1. ZnCd2S2Se in Imm2, no. 44: DFT (PBEsol) hole effective mass (harmonic mean over directions) 0.260 m_0
2. SiSI2 in C2/m, no. 12, +3% [010] uniaxial strain: DFT (PBE) density of electronic states g(E) within roughly 0.2 eV on either side of the Fermi level 0.501 states/eV per atom
3. SnTiZr2S8 in C2/m, no. 12, (100)-plane biaxial strain: +0.8%: DFT (PBE) strain energy E_s 0.588 meV per atom, direction-averaged in-plane stress σ_ip (positive for tension) 0.488 GPa
4. FeBi2LuO6 in R-3, no. 148, pressurized to 20 GPa: DFT (PBEsol) magnetic moment 0.1 μB/atom
5. ordered AlP0.25As0.75 in Amm2, no. 38: LDA+SOC CBM effective mass 0.30 m_0
6. hexagonal gallium nitride: DFT (PBEsol) volume 11 Å³ per atom; vs experiment: volume = 11.52 Å³/atom (diffraction)
7. SnSiO4 in Cmmm, -1% uniaxial strain along [100]: DFT (PBE) total (electronic + ionic) dielectric constant 14
8. Ba3ZrTi2O9 in P4/mmm: optB88-vdW calculated direct band gap 1.942 eV
9. ScLiAg2Cl6 in Fm-3m, no. 225: DFT (r2SCAN) CBM effective mass 0.39 m_0
10. ordered In0.25Ga0.5Al0.25As in P-4m2, no. 115, -3.6% [100] uniaxial strain: DFT (PBEsol) (remark: without LO-TO splitting) highest phonon wavenumber at q = 0 (without LO–TO splitting) 376 cm⁻¹
11. Te2SnO6 in P21/c, no. 14: MACE-MPA-0 (machine-learned potential) volume 19 Å³ per atom
12. Zn6WZr in P4/mmm, no. 123: PET-OMat-S (machine-learned potential) heat of formation -0.1 eV/atom
13. SiSbBr in P3m1, on the lattice of SiSbI: DFT-LDA average electron speed at the Fermi level 3.774 10⁵ m/s
14. lithium hydroxide (LiOH) in P4/nmm, no. 129, (001)-plane biaxial strain: -1%: PBE+D3(BJ) lowest optical phonon frequency at Γ (imaginary shown as negative) 287.1 cm⁻¹, direction-averaged optical dielectric constant 2.375, n_avg (long-wavelength limit, mean over directions) 1.541, n_e − n_o -0.040; vs experiment: unstrained LiOH (P4/nmm): refractive index = 1.464 (at 589 nm)
15. NbZrSi2 in P21/m, no. 11: DFT (PBE) density of electronic states g(E) within roughly 0.2 eV on either side of the Fermi level 0.465 states/eV per atom
16. NbSrO3 in P4/mbm, no. 127, +1.6% axial strain along [001] at fixed cross-section: optB88-vdW density of electronic states g(E) within roughly 0.2 eV on either side of the Fermi level 0.257 states/eV per atom
17. lanthanum yttrium oxide (LaYO3) in P3m1, no. 156, (0001)-plane biaxial strain: +3%: PET-MAD-S 1.6 (machine-learned potential) strain energy E_s 19.11 meV per atom, direction-averaged in-plane stress σ_ip (positive for tension) 6.639 GPa
18. Ga5AlSe6, sheet, both in-plane lattice constants changed by +0.75%: DFT (PBEsol) (remark: doubtful) ionization energy 5.8 eV
19. WSnTe4 in P2/m, no. 10: DFT (r2SCAN) density of electronic states g(E) within roughly 0.2 eV on either side of the Fermi level 0.490 states/eV per atom
20. VCoO2F2 in Ama2, no. 40: PBE+U unit cell dimension a 12.26 Å, lattice parameter b 6.790 Å, length of lattice vector c 6.568 Å
21. Ca2MgZnN2I2 in Cmm2: PBEsol+D3 CBM effective mass 0.27 m_0
22. MoAl2 in Cmmm: LAK density of electronic states g(E) within roughly 0.2 eV on either side of the Fermi level 0.684 states/eV per atom
23. Mo2W2Nb in Fmm2, no. 42, (001)-plane biaxial strain: -1.5%: DFT (PBEsol) unit cell dimension a 3.115 Å, lattice parameter b 4.409 Å, length of lattice vector c 22.72 Å, ρ_calc 13.89 g cm⁻³, mean nearest-neighbor separation 2.699 Å, min. W–1NN distance 2.699 Å
24. Si6Ge5Sn in P3m1: revPBE (remark: doubtful: the gap is so narrow that the bands may be inverted) hole effective mass (harmonic mean over directions) 0.156 m_0
25. diruthenium phosphide (Ru2P) in Pnma, no. 62, (001)-plane biaxial strain: +0.5%: DFT (PBEsol) unit cell dimension a 5.855 Å, lattice parameter b 3.856 Å, length of lattice vector c 6.889 Å, ρ_calc 9.957 g cm⁻³, mean nearest-neighbor separation 2.268 Å, min. Ru–1NN distance 2.256 Å; vs experiment: Ru2P (Pnma): a = 5.902, b = 3.859, c = 6.896 Å (diffraction, on the paper's own axes); unstrained Ru2P (Pnma): density = 9.855 g/cm³ (x-ray)
26. SnTi2 in P63/mmc, no. 194: DFT (PBEsol) volume 18 Å³ per atom; vs experiment: volume = 17.81 Å³/atom (diffraction)
27. rutile MoO2 in P42/mnm, -3% uniaxial strain along [110], other dimensions held: DFT (PBE) density of electronic states g(E) within roughly 0.2 eV on either side of the Fermi level 0.314 states/eV per atom, degree of spin polarisation around E_F 55.37 %, highest spin moment of any atom 1.102 μB, strain energy E_s 16.07 meV per atom, σ_uniaxial (tensile > 0) -14.87 GPa
28. YSc2N3 in I4/mmm: DFT (PBE) Hill shear modulus 136.0 GPa, Young's modulus (Voigt–Reuss–Hill average) 324.9 GPa, elastic stiffness c11 361.5 GPa, elastic stiffness c12 76.25 GPa, elastic stiffness c13 92.24 GPa, elastic stiffness c33 351.5 GPa
29. NiCo2RuSi8 in P4/mmm, no. 123: GFN1-xTB (tight binding) (remark: doubtful: it relaxed to a cell whose proportions differ from the given one's by over 8%; without LO-TO splitting) highest phonon wavenumber at q = 0 (without LO–TO splitting) 416 cm⁻¹
30. rock-salt lead selenide in Fm-3m, no. 225: WC Hill shear modulus 30.36 GPa, Young's modulus (Voigt–Reuss–Hill average) 76.86 GPa, elastic stiffness c11 140.3 GPa, elastic stiffness c12 11.97 GPa, elastic stiffness c44 17.43 GPa; vs experiment: shear modulus = 25.3 GPa (rock salt, ultrasonic sound velocity), Young's modulus = 64.3 GPa (polycrystal, resonant ultrasound spectroscopy), C11 = 117.8 GPa (cubic, single crystal, 298 K), C12 = 19.3 GPa (rock salt, 298 K), C44 = 16 GPa (cubic)
31. TaZr5C4 in P3m1, no. 156: DFT (r2SCAN) unit cell dimension a 3.300 Å, length of lattice vector c 16.36 Å, ρ_calc 7.372 g cm⁻³, mean nearest-neighbor separation 2.250 Å, min. Zr–1NN distance 2.237 Å, longest Zr–neighbour distance in the first coordination sphere 2.410 Å
32. ordered Mg0.5Zn0.5O in Pmc21, no. 26: PBEsol+D3(BJ) direction-averaged optical dielectric constant 3.718, n_avg (long-wavelength limit, mean over directions) 1.928